smithsonite (ZnCO3) [R-3c] was studied in GLLB-SC, where its mh* (harmonic average over directions) equals 1.830 m0.
Within optB88-vdW, hexagonal ZnMgO2 [P-6m2, No. 187] (-1% isotropic strain within the (0001) plane) is found to have an electron effective mass of 0.25 m0.
tetragonal Ga4PAsSb2 [I-42m, No. 121] was studied in PET-OMat-S+D3(BJ) (machine-learned potential), where its cell volume per atom equals 25.1 Å³ per atom.
Within PET-MAD-S 1.6 (machine-learned potential), tetragonal RuMoTi2 [P4/mmm, No. 123] is found to have a minimum optical phonon frequency ω_min at the Γ point (imaginary modes negative) of 143.6 1/cm.
Within DFT (PBEsol), VNb2CN2 [P-6m2] (on the lattice of TaNb2CN2) (remark: doubtful) is found to have a Drude ħω_p (c-axis component) of 1.442 eV.
Within DFT (PBEsol), rock-salt ScAs (+1.2% isotropic strain within the (001) plane) is found to have an intrinsic resistivity at 300 K of 15.4 μΩ-cm. In the lab, unstrained ScAs (Fm-3m) shows a resistivity of 219 μΩ cm (powder, 300 K, four-lead).
tetragonal Al2PSb [P-4m2, No. 115] was studied in LAK, where its mh* (harmonic average over directions) equals 0.267 m0.
Within LAK, Li4Cl3F [Pm-3m] is found to have a cell volume per atom of 14.8 Å³ per atom.
rhombohedral NaN3 [R-3m, No. 166] was studied in PET-OMAD-S (machine-learned potential) (remark: without LO-TO splitting), where its highest Γ-point phonon frequency equals 2192 1/cm.
tetragonal Al2InN3 [I-4m2, No. 119] was studied in DFT (PBEsol), where its Debye characteristic temperature from elastic data equals 616.5 K.
orthorhombic CsO [Immm, No. 71] (+2.4% isotropic strain within the (001) plane) was studied in DFT (PBEsol) (remark: without LO-TO splitting), where its highest Γ-point phonon frequency equals 830 1/cm. In the lab, unstrained CsO (Immm) shows a highest zone-centre phonon of 742 cm⁻¹ (by Raman scattering).
Within DFT (PBE), cubic PbCa3 [Pm-3m, No. 221] is found to have an E_f of -0.39 eV per atom.